First-principles data

Within r²SCAN, CsTcO$_{4}$ (caesium pertechnetate) in Pnma is found to have an effective mass of electrons of 6.00 mₑ.
Within r²SCAN+U shifted to the HSE06 gap, Cu2FeSbO6 in P1 is found to have a RI at 589 nm (vibration direction 48° from b) of 2.28, a refractive index (589 nm, 49° from c) of 2.35 and a 589 nm refractive index along an indicatrix axis inclined at 26° to a of 2.46.
Within r²SCAN+rVV10 shifted to the HSE06 gap, Sr$_{2}$NpS$_{4}$ in Pbam is found to have an index of refraction along a at a wavelength of 589 nm of 2.27, a RI at 589 nm (along b) of 2.36 and a refractive index n$_{c}$ at 589 nm of 2.39.
Within r²SCAN+rVV10, Cs2USe3 in Cmcm is found to have an enthalpy of formation of -1.52 eV atom⁻¹.
Within r²SCAN, Ba$_{3}$Zn$_{2}$Ge$_{2}$ in C2/m is found to have a Ba 5d projected DOS at the Fermi level (states/eV per Ba atom) of 0.61, a Zn 3d projected DOS at the Fermi level (states/eV per Zn atom) of 0.005, a Ge 4s projected DOS at the Fermi level (states/eV per Ge atom) of 0.029 and a Ge 4p projected DOS at the Fermi level (states/eV per Ge atom) of 0.35.
Within r²SCAN shifted to the HSE06 gap, RbTbO$_{2}$ in R$\bar{3}$m is found to have a static refractive index n(0) of 1.84, an electronic contribution to the dielectric constant of 3.37, a refractive index at 589 nm of 1.86, a zero-frequency electronic birefringence Δn(0) of 0.067, a Δn at 589 nm of 0.071 and a V-number of 41.
Y$_{2}$InSn in P4/mmm was studied in r²SCAN, where its g(E$_{F}$) equals 0.65 per eV per atom.
CuAgAu$_{2}$ in Pmm2 was studied in r²SCAN, where its Cu 3d projected DOS at the Fermi level (states/eV per Cu atom) equals 0.10, its Ag 4d projected DOS at the Fermi level (states/eV per Ag atom) equals 0.046 and its Au 5d projected DOS at the Fermi level (states/eV per Au atom) equals 0.063.
Rb4LaAc3S8 in R-3m was studied in HSE, where its computed band gap E$_{g}$ equals 3.65 eV.
CsICl2 in R-3m was studied in r²SCAN+rVV10, where its volume equals 34.3 Å3/atom. Measurements on CsICl2 (R-3m) find a volume of 35.27 Å³/atom (diffraction).
Within r²SCAN, Hf$_{2}$TaAu in P4/mmm is found to have a plasma frequency of 4.90 eV, an rms Fermi velocity ⟨v_F²⟩^(1/2) of 4.75 ×10⁵ m/s, a resistivity–mean free path product (ρλ) of 10.4 ×10⁻¹⁶ Ω m², a minimum unscreened plasma frequency of 3.59 eV, a maximum plasma frequency of 5.44 eV and a ρ$_{0λ}$ along the best axis of 8.89 ×10⁻¹⁶ Ω m².
Within r²SCAN with spin–orbit coupling, SrAl$_{2}$SiO$_{3}$N$_{2}$ in P2$_{1}$2$_{1}$2$_{1}$ is found to have a spin-orbit-induced spin splitting in the valence band of 0.00 meV and a spin splitting Δ$_{CB}$ of 0.00 meV.
Y3Ge5 in Fdd2 was studied in r²SCAN, where its g(E$_{F}$) equals 0.35 per eV per atom.
Ba2PtGa in P21/m was studied in r²SCAN, where its stiffness matrix element C$_{11}$ equals 46.6 GPa, its stiffness matrix element C$_{12}$ equals 27.4 GPa, its stiffness matrix element C$_{13}$ equals 22.1 GPa, its stiffness matrix element C$_{22}$ equals 40.0 GPa, its stiffness matrix element C$_{23}$ equals 27.7 GPa and its stiffness matrix element C$_{33}$ equals 49.2 GPa.
Na$_{3}$Mg$_{2}$CoO$_{6}$ in C2/m was studied in r²SCAN+U, where its m$_{e}$* along b equals 2.4 mₑ and its electron m* (∥ a) equals 4.2 mₑ.
CdGa$_{4}$As$_{4}$S in R3m was studied in r²SCAN, where its K$_{0}$ equals 70 GPa.